DFT results

Q: What does r²SCAN give for Fe8Ga2Sn [C2/m]?
A: The volume is 13.0 Å³/atom.

Q: What does r²SCAN+rVV10 give for LiS$_8$Sn$_4$ [R-3m]?
A: The magnetic moment is 0.00 μB/atom.

Task: estimate the HSE result for Al$_2$GeO$_5$ [Pnnm].
Answer: calculated band gap 5.70 eV

Q: What does HSE06 with spin-orbit coupling where it matters, at 300 K give for Ag$_2$CdSiTe$_4$ [I-42m]?
A: The density-of-states mass of the electrons in HSE06 is 0.11 mₑ.

Task: estimate the r²SCAN result for AlGe$_2$La [P-3m1].
Answer: formation energy -0.62 eV/atom

In experiments on CdGa2S4 (I-4), the band gap is 3.44 eV (298 K, direct; nature of gap disputed, absorption).
Q: What does HSE give for defect chalcopyrite CdGa$_2$S$_4$ [I-4]?
A: The calculated band gap is 3.31 eV.

Q: What does r²SCAN give for NiVO4 [C2/m]?
A: The density is 4.39 g/cm³, the energy above competing phases is 60 meV/atom and the cohesive energy is 5.30 eV/atom.

Q: What does r²SCAN give for AlLa$_3$Te$_6$ [Cmc2$_1$]?
A: The bulk modulus is 38 GPa.

Q: What does r²SCAN+rVV10 give for Ba3In2O6 [I4/mmm]?
A: The bulk modulus is 104 GPa.

In the lab, CsCuZrSe3 (Cmcm) shows a volume of 26.32 Å³/atom (153 K, diffraction).
Task: estimate the r²SCAN result for CsCuZrSe3 [Cmcm].
Answer: volume 27.1 Å³/atom

Q: What does Boltzmann equation in r²SCAN give for ordered Mg$_{0.5}$Cd$_{0.5}$Te [P-4m2]?
A: The share of the lattice thermal conductivity that is tunnelling between modes at 300 K by the Boltzmann equation in r2SCAN is 0.71 %, the ratio of the best direction's lattice thermal conductivity to the worst's at 300 K by the Boltzmann equation in r2SCAN is 1.16, the lattice thermal conductivity in its worst direction at 300 K by the Boltzmann equation in r2SCAN is 5.35 W/(m K), the mean width of the phonons, as a share of their frequency, at 300 K by the Boltzmann equation in r2SCAN is 1.18 %, the mean lattice thermal conductivity at 300 K by the Boltzmann equation in r2SCAN is 5.92 W/(m K) and the mean lattice thermal conductivity in r2SCAN at 300 K in grains of 20 nm is 1.53 W/(m K).

Q: What does r²SCAN give for Co$_3$SiTa$_2$(20-21) [P6$_3$/mmc]?
A: The surface energy is 2.85 J/m2.

Q: What does r²SCAN give for HfTiB4 [P6/mmm]?
A: The volume is 9.2 Å³/atom.

Task: estimate the r²SCAN+U result for B$_2$Fe$_2$K$_2$O$_7$ [P321].
Answer: density 2.82 g/cm³ and energy above competing phases 18 meV/atom

Q: What does r²SCAN give for Cr$_3$Cs$_2$Te$_6$ [C2/m]?
A: The density is 5.23 g/cm³, the energy above competing phases is 8 meV/atom, the cohesive energy is 3.03 eV/atom and the states at Fermi level is 0.20 per eV per atom.

Task: estimate the r²SCAN+rVV10 result for 1T-S$_2$W(01-12) (remark: perhaps lowered by a distortion).
Answer: surface energy 0.26 J/m2

Task: estimate the r²SCAN+rVV10 result for SSc$_3$Se$_3$ [I4$_1$32].
Answer: formation energy -2.02 eV/atom

Q: What does r²SCAN give for the (10-10) surface of Pb3SnO8 [P3221] (remark: perhaps lowered by a distortion)?
A: The surface energy is 0.10 J/m2.

Task: estimate the r²SCAN+rVV10 result for BO$_4$V [I-4].
Answer: formation energy -2.50 eV/atom

Task: estimate the r²SCAN result for AgCuS$_3$ [C2/c].
Answer: density 4.54 g/cm³, energy above competing phases 128 meV/atom, cohesive energy 3.16 eV/atom and states at Fermi level 0.38 per eV per atom

Task: estimate the HSE result for BaGd$_2$Se$_4$ [Pnma].
Answer: calculated band gap 2.19 eV

Task: estimate the r²SCAN result for Ba$_4$Cd$_3$Na(001) [P4/mmm].
Answer: surface energy 0.24 J/m2

Task: estimate the r²SCAN result for ZnHfN2 [Pna21].
Answer: bulk modulus 152 GPa

Q: What does HSE give for SrZnAsF [P4/nmm]?
A: The magnetic moment is 0.00 μB/atom.